Computed values

Q: What does PW91 give for Ag₄Bi intermetallic in Ccce (at a pressure of 1.5 GPa)?
A: The cell volume per atom is 22 A^3/atom.

Task: estimate the DFT (r2SCAN) result for NaMnVO₅ (sodium manganese vanadium oxide) in Pmn2₁.
Answer: maximum atom-resolved spin moment 2.650 μ_B

Q: What does DFT (r2SCAN) give for Zr5C2N3 in R-3m (-1.5% biaxial strain in the (0001) plane)?
A: The cell volume per atom is 12 A^3/atom.

Q: What does DFT (PBEsol) give for Na₂Zn₂O₃ (sodium zinc oxide) in P2₁/c?
A: The cell volume per atom is 13 A^3/atom.
As measured, it has a volume of 12.91 Å³/atom (diffraction).

Task: estimate the hybrid DFT (HSE06) result for ScAlN₂ (scandium aluminum nitride) in P-3m1.
Answer: computed minimum direct band gap 2.493 eV

Q: What does DFT (r2SCAN) give for ReMoS₂Te₂ in P3m1 (+1% biaxial strain parallel to (0001))?
A: The N(E) within ~0.2 eV of E_F is 0.435 states/eV per atom.

Q: What does DFT (r2SCAN) give for orthorhombic barium titanium oxide (+1% biaxial strain parallel to (010))?
A: The computed minimum direct band gap is 3.062 eV.
Experimentally, unstrained BaTiO3 (tetragonal, P4mm) has a smallest direct gap of 3.13 eV (single crystal, 298 K, from k^2 extrapolation, optical absorption edge).

Task: estimate the DFT (PBE) result for WC-type niobium mononitride in P-6m2 (in the WN lattice).
Answer: density of states at the Fermi level 0.095 states/eV per atom

Task: estimate the DFT (PBEsol) result for Fe₃CoPt₃ intermetallic in Cm.
Answer: ρ 14.78 g/cc, nearest-neighbor distance averaged over all atoms 2.563 Å, lattice parameter along the a axis 8.383 Å, unit-cell edge length b 3.718 Å, c-axis lattice parameter 5.916 Å and β (conventional cell) 98.38 deg

Q: What does rSCAN give for YAu₂ intermetallic in P6/mmm (at a pressure of 3 GPa)?
A: The N(E) within ~0.2 eV of E_F is 0.646 states/eV per atom.

Q: What does DFT (r2SCAN) give for Ge7Sn in Pmn21?
A: The cell volume per atom is 24 A^3/atom.

Q: What does PW91 give for SnSi₃O₈ in P2/m?
A: The cell volume per atom is 9 A^3/atom.

Q: What does DFT (PBEsol) give for In₂AlSb₃ (indium aluminum antimonide) in Imm2?
A: The cell volume per atom is 33 A^3/atom.

Q: What does DFT (PBEsol) give for Re₃As₂S₃ in P-62m (in the Re₃P₂S₃ lattice)?
A: The computed electronic band gap is 0.0 eV.

Q: What does WC give for MoTiN₂ (molybdenum titanium nitride) in P4/mmm?
A: The N(E) within ~0.2 eV of E_F is 0.574 states/eV per atom and the mean Fermi velocity ⟨v_F⟩ is 5.589 10⁵ m/s.

Q: What does DFT (LDA) give for AlBN2 in Cm (+1.6% biaxial strain in the (100) plane)?
A: The computed electronic band gap is 2.5 eV.